{"compound": "La₂FeAlO₆", "space_group": "P4/mmm", "method": "PBE+U", "magnetic moment [μB/atom]": 0.49}
{"compound": "HfZrTi₂S₈", "space_group": "Pm", "method": "GLLB-SC", "calculated Eg^dir [eV]": 1.221}
{"compound": "LiAg₂", "space_group": "P2/m", "system": "+1.5% axial strain in the [010] direction", "method": "DFT-LDA", "DOS near EF (about ±0.2 eV) [states/eV per atom]": 0.256, "E_strained − E_unstrained [meV/atom]": 0.590, "uniaxial stress (tension positive) [GPa]": 0.848}
{"compound": "Nb2CN", "space_group": "P-3m1", "system": "-1% biaxial strain in the (0001) plane", "method": "GGA-PBEsol", "out-of-plane strain ε⊥ for the (0001) orientation [%]": 0.595}
{"compound": "ZnCdGeSiO₆", "space_group": "R3", "system": "+3% axial strain in the [0001] direction", "method": "r²SCAN", "unit cell dimension a [Å]": 4.937, "cell length c [Å]": 14.85, "density ρ [g cm⁻³]": 5.951, "average nearest-neighbor distance [Å]": 1.863, "minimum first-shell distance around Ge [Å]": 1.850, "longest Ge bond length in the first coordination shell [Å]": 1.962}
{"compound": "Bi₂GaAlO₆", "space_group": "P6̄m2", "method": "GGA-PBEsol", "unit cell dimension a [Å]": 3.542, "cell length c [Å]": 12.08, "density ρ [g cm⁻³]": 7.728, "average nearest-neighbor distance [Å]": 1.992}
{"compound": "In₅P₄As", "space_group": "Imm2", "method": "GGA-PBE", "longest P bond length in the first coordination shell [Å]": 2.590}
{"compound": "Janus PtSSe", "space_group": "P3m1", "method": "r²SCAN", "remark": "doubtful", "DOS near EF (about ±0.2 eV) [states/eV per atom]": 0.108}
{"compound": "Ta₂O₅ (tantalum pentoxide)", "space_group": "Cmmm", "system": "-2.4% axial strain in the [001] direction", "method": "GGA-PBE", "unit cell dimension a [Å]": 3.885, "length of lattice vector b [Å]": 13.15, "cell length c [Å]": 3.798, "density ρ [g cm⁻³]": 7.564, "average nearest-neighbor distance [Å]": 1.933, "minimum first-shell distance around O [Å]": 1.901, "experiment": "unstrained Ta2O5 (phase not stated): density = 8.2 g/cm³ (given as specific gravity)"}
{"compound": "TaNb₃Sb₄", "space_group": "Pmm2", "method": "GGA-PBE", "remark": "doubtful: it includes the strain energy of another functional's geometry", "formation energy per atom [eV per atom]": -0.12}
{"compound": "MoVSe₄", "space_group": "P6̄m2", "method": "r²SCAN", "remark": "doubtful: it includes the strain energy of another functional's geometry", "formation energy per atom [eV per atom]": -0.77}
{"compound": "PdCoSi₂", "space_group": "Pmc2₁", "method": "GGA-PBE", "DOS near EF (about ±0.2 eV) [states/eV per atom]": 0.297}
{"compound": "SbO2", "space_group": "P42/mnm", "method": "rVV10", "calculated band-gap energy [eV]": 0.00, "experiment": "SbO2 (Pna21): band gap = 3.26 eV (powder, UV-vis absorption at room temperature)"}
{"compound": "SnTe (tin telluride)", "space_group": "R3̄m", "system": "at the lattice parameters of GeTe", "method": "r²SCAN", "remark": "doubtful", "DOS near EF (about ±0.2 eV) [states/eV per atom]": 0.131}
{"compound": "ScAlO₃ (scandium aluminate)", "space_group": "R3̄", "method": "SevenNet-0 (machine-learned potential)", "C44 [GPa]": 97.78, "ν_VRH": 0.294, "longitudinal wave speed cL in a polycrystal [km/s]": 9.036, "polycrystalline transverse sound velocity [km/s]": 4.880, "ΘD (elastic) [K]": 745.7, "experiment": "ScAlO3 (Pnma): longitudinal speed of sound = 9.25 km/s (polycrystal, bulk density 4.15 g/cm3); ScAlO3 (perovskite, Pnma): transverse speed of sound = 5.72 km/s (isotropic aggregate)"}
{"compound": "Ga3AlAs2Bi2", "space_group": "Cm", "method": "SevenNet-0 (machine-learned potential)", "remark": "without LO-TO splitting", "highest Γ-point phonon frequency [cm⁻¹]": 313}